| Formula | Space group | System | Theory | Result | experiment |
|---|---|---|---|---|---|
| Y2Pt2SiTe | R3m, No. 160 | - | DFT-PBEsol | lattice parameter a 4.527 Å; cell length c 22.48 Å; mass density 9.036 g/cc; avg. NN distance rNN 2.700 Å | - |
| cubic niobium mononitride | - | - | DFT-PBEsol | lattice parameter a 4.378 Å; mass density 8.464 g/cc; avg. NN distance rNN 2.189 Å | a = 4.38 Å (B1 (rock-salt)), density 8.47 g/cm³ (cubic, 298 K) |
| YNi2B2C | I4/mmm | at 9 GPa | DFT-PBE | lattice parameter a 3.494 Å; cell length c 10.24 Å; mass density 6.374 g/cc; avg. NN distance rNN 1.837 Å; shortest B–X distance (X in the first shell) 1.482 Å; distance from B to its farthest first-shell neighbor 1.482 Å | YNi2B2C (I4/mmm) at ambient pressure: a = 3.528, c = 10.546 Å (polycrystal, X-ray diffraction) |
| La-Ag-Cu-Al compound La2Ag3Cu3Al4 | Amm2, No. 38 | ε_[010] = -1.6%, uniaxial | DFT-r2SCAN | lattice parameter a 8.683 Å; cell length b 5.331 Å; cell length c 9.551 Å; mass density 6.760 g/cc; avg. NN distance rNN 2.698 Å; shortest Ag–X distance (X in the first shell) 2.650 Å | - |
| tungsten iridium oxide WIrO4 | Pmmm, No. 47 | ε_[100] = -1%, uniaxial | DFT-PBE | lattice parameter a 2.995 Å; cell length b 6.715 Å; cell length c 6.751 Å; mass density 10.76 g/cc; avg. NN distance rNN 1.986 Å; shortest W–X distance (X in the first shell) 1.949 Å | - |
| Zr2CSn MAX phase | P63/mmc, No. 194 | -1.5% (0001) biaxial strain | DFT-r2SCAN | lattice parameter a 3.329 Å; cell length c 14.81 Å; mass density 7.320 g/cc; avg. NN distance rNN 2.502 Å; shortest C–X distance (X in the first shell) 2.302 Å; distance from C to its farthest first-shell neighbor 2.302 Å | unstrained Zr2CSn (211 MAX phase, P63/mmc): a = 3.358, c = 14.57 Å; unstrained Zr2CSn (P63/mmc): density 7.16 g/cm³ |
| anatase titania | I41/amd, No. 141 | - | DFT-PBEsol | lattice parameter a 3.765 Å; cell length c 9.549 Å; mass density 3.918 g/cc; avg. NN distance rNN 1.926 Å; shortest O–X distance (X in the first shell) 1.926 Å; distance from O to its farthest first-shell neighbor 1.981 Å | a = 3.776, c = 9.486 Å (anatase), density 3.9 g/cm³ (anatase, specific gravity) |
| ordered MoSe0.25Te1.75 | P3m1, No. 156 | - | rev-vdW-DF2 | lattice parameter a 3.505 Å; cell length c 27.86 Å; mass density 7.597 g/cc; avg. NN distance rNN 2.702 Å | - |